First-principles data

Within r2SCAN+rVV10, KNiAlF₆ (P312) (remark: the magnetic order is undecided) is found to have a total magnetic moment per atom of 0.22 μB/atom. Cs₂Ag₂F₅ (P4/mmm) was studied in r²SCAN (remark: the magnetic order is undecided), where its total magnetic moment per atom equals 0.00 μB/atom. When La2NiMnO6 (P21/c) is measured, the net moment is 0.495 μB/atom (roughly, at 5 K, from the saturation magnetisation, on a polycrystal). Within r2SCAN+U, La2NiMnO6 (C2/m) is found to have a total magnetic moment per atom of 0.50 μB/atom. CoZrI₅Br (C2/m) was studied in r2SCAN+U, where its total magnetic moment per atom equals 0.00 μB/atom.